DFT results

We ran DFT (PBE) on LuScAuGa in F$\bar{4}$3m and found that its density of states within about 0.2 eV of the Fermi level is 0.647 states/eV per atom and its mean Fermi velocity is 3.835 10⁵ m/s.

When TiTaW$_2$Co$_{12}$ in Amm2 ((001) in-plane biaxial strain of +0.75%) is calculated with DFT (PBEsol), the longest distance from Ti to its first shell of neighbours is 2.535 Å and the strain normal to the (001) plane is -0.444 %.

When Fe$_3$AsO$_7$ in R3m (in the unit cell of Fe$_3$PO$_7$) is calculated with DFT (PBE), the net moment is 1.34 μB per atom.

We ran PET-OMat-S (machine-learned potential) on V$_3$CrO$_8$ in C2/m (biaxially strained by +3% in the (100) plane, cell otherwise fixed) and found that its energy relative to the unstrained cell is 25.51 meV/atom and its mean in-plane stress, positive in tension is 12.82 GPa.

When ordered Hf$_{0.5}$Ti$_{0.5}$N in P$\bar{6}$m2 is calculated with DFT (r2SCAN), the density of states within about 0.2 eV of the Fermi level is 0.277 states/eV per atom.

Experimentally, unstrained CuGaSe2 (I-42d) has a volume of 21.76 Å³/atom (293 K, diffraction). We ran PET-OMat-S (machine-learned potential) on chalcopyrite CGSe in I$\bar{4}$2d ((001) in-plane biaxial strain of +0.75%) and found that its volume is 22.8 Å³ per atom.

Experimentally, unstrained SiC (6H, P63mc) has a hole mass of 1 m_e (single overall value). We ran RPBE on carborundum in P3m1 (+2% axial strain in the [0001] direction) and found that its hole mass (harmonic mean over directions) is 0.611 m_e.

We ran rVV10 on ZnSb2P2I2 in R3m and found that its energy of formation is -0.10 eV per atom.

We ran DFT (PBE) on ordered Hg$_{0.5}$Cd$_{0.5}$S in P3m1 and found that its bulk modulus is 52 GPa.

When Si6Ge5Sn in Cm is calculated with PET-OMAD-S (machine-learned potential), the lowest optical phonon at the zone centre (negative if imaginary) is 47.66 cm⁻¹.

We ran r²SCAN+D3(BJ) on TiPtSe$_4$ in P2/m (under an applied pressure of 2 GPa) and found that its lattice constant a is 5.691 Å, its lattice constant b is 3.626 Å, its lattice constant c is 6.059 Å, its density is 7.426 g/cm³, its mean distance to the nearest neighbour is 2.522 Å and its shortest distance from Pt to its first shell of neighbours is 2.508 Å.

We ran DFT (PBE) on TaNb$_5$P$_6$ in Imm2 ((010) in-plane biaxial strain of +1.2%) and found that its lattice constant a is 3.381 Å, its lattice constant b is 9.941 Å, its lattice constant c is 11.56 Å, its density is 7.108 g/cm³, its mean distance to the nearest neighbour is 2.550 Å and its shortest distance from Ta to its first shell of neighbours is 2.546 Å.

We ran DFT (PBE) on Ta$_3$W$_4$Ag in Pm (under an applied pressure of 10 GPa) and found that its density of states within about 0.2 eV of the Fermi level is 0.687 states/eV per atom.

When a nanosheet of diantimony tritelluride is calculated with DFT (PBEsol) (remark: doubtful), the hole mass (harmonic mean over directions) is 0.494 m_e.

We ran DFT (PBE) on PdNi in R$\bar{3}$m and found that its volume is 13.3 Å³ per atom.

We ran rev-vdW-DF2 on CdSnS$_2$ in P4mm and found that its energy of formation is -0.37 eV per atom.

We ran LAK on tetragonal lanthanum oxide chloride in P4/nmm ((100) in-plane biaxial strain of +4.5%) and found that its energy relative to the unstrained cell is 27.89 meV/atom and its mean in-plane stress, positive in tension is 4.686 GPa.

We ran PBE+D3(BJ) on WSSe in P$\bar{6}$m2 (P$\bar{6}$m2 configuration, 30% heteroatomic pairs) and found that its lattice constant a is 3.214 Å, its lattice constant c is 12.46 Å, its density is 8.780 g/cm³ and its mean distance to the nearest neighbour is 2.473 Å.

We ran r²SCAN+rVV10 on NbMoSe3S in P3m1 (+3% biaxial strain in the (0001) plane, other dimensions held) and found that its calculated band gap is 0.00 eV.

We ran LAK on ZrTiInC in P$\bar{6}$m2 (remark: doubtful: it includes the strain energy of another functional's geometry) and found that its energy of formation is -0.72 eV per atom.

We ran MACE-MPA-0 (machine-learned potential) on CaLaTi2O6 in Fm-3m and found that its bulk modulus is 198 GPa.

When CrC$_2$ in P6/mmm (in the unit cell of CrB$_2$) is calculated with DFT (PBEsol), the Drude plasma energy (along c) is 7.147 eV, the resistivity times mean free path, ρλ (mean over directions) is 4.850 10⁻¹⁶ Ω m², the resistivity times mean free path, ρλ (in the basal plane) is 4.814 10⁻¹⁶ Ω m² and the resistivity times mean free path, ρλ (along c) is 4.925 10⁻¹⁶ Ω m².

We ran DFT (LDA) on Mg3ZnO4 in Pm-3m and found that its volume is 9.2 Å³ per atom.

When ordered HgSe$_{0.25}$Te$_{0.75}$ in R3m is calculated with DFT (PBEsol), the volume is 33.2 Å³ per atom.